{"formula": "ScNi", "sg": "Pm-3m", "measured": "volume 15.94 Å³/atom (diffraction)", "xc": "PBE0", "volume [Å³/atom]": 16}
{"formula": "CrB-type yttrium monosilicide", "xc": "SCAN", "volume [Å³/atom]": 22}
{"formula": "Cs2Ag2TiS4", "sg": "P4_2/mcm, No. 132", "measured": "volume 27.35 Å³/atom (153 K, diffraction)", "xc": "r2SCANh", "volume [Å³/atom]": 28}
{"formula": "hemimorphite (Zn4Si2O7(OH)2·H2O)", "measured": "volume 11.53 Å³/atom (diffraction)", "xc": "revTPSS", "volume [Å³/atom]": 12}
{"formula": "defect chalcopyrite mercury gallium selenide", "sg": "I-4, No. 82", "xc": "r2SCAN+D3", "volume [Å³/atom]": 26}
{"formula": "GdPd", "sg": "Cmcm", "measured": "volume 22.41 Å³/atom (diffraction)", "xc": "vdW-DF-cx", "volume [Å³/atom]": 22}
{"formula": "BaB6", "sg": "Pm-3m", "measured": "volume 11.11 Å³/atom (diffraction)", "xc": "PBE", "volume [Å³/atom]": 11}
{"formula": "ReSi", "sg": "P213", "measured": "volume 13.61 Å³/atom (diffraction)", "xc": "PBE0", "volume [Å³/atom]": 13}